crystal & space group & theory & result & observed \\
\hline
KFeHfTe4 & Cm & HSE06 & calculated minimum direct band gap 0.97 eV & - \\
Al$_2$I$_7$Rb & Fdd2 & PBE & magnetic moment 0.00 Bohr magnetons per atom & - \\
molybdenum trioxide (MoO$_3$) & P2$_1$/c & r2SCAN+rVV10 & cell volume per atom 12.6 Å3/atom & MoO3 (Pnma): volume 12.68 Å³/atom (293 K, diffraction) \\
Be$_2$Os & Fd$\bar{3}$m & PBE & volumetric mass density 11.90 g cm⁻³; E$_{coh}$ 5.56 eV per atom; total density of states (TDOS) at E$_F$ 0.50 per eV per atom & - \\
MgBe3Se4 & P-43m & HSE06 & calculated bandgap energy 3.61 eV & - \\
Ba$_2$Mn$_2$NiO$_5$ & I$\bar{4}$m2 & r2SCAN & volumetric mass density 5.74 g cm⁻³; formation energy with respect to competing phases 226 meV per atom; E$_{coh}$ 5.02 eV per atom; total density of states (TDOS) at E$_F$ 0.20 per eV per atom & - \\
AgLi$_2$P & P6$_3$/mmc & r2SCAN+rVV10 & cell volume per atom 15.4 Å3/atom & - \\
La2Fe2O3Te2 & I4/mmm & r2SCAN & volumetric mass density 6.58 g cm⁻³; formation energy with respect to competing phases 88 meV per atom; E$_{coh}$ 5.46 eV per atom & - \\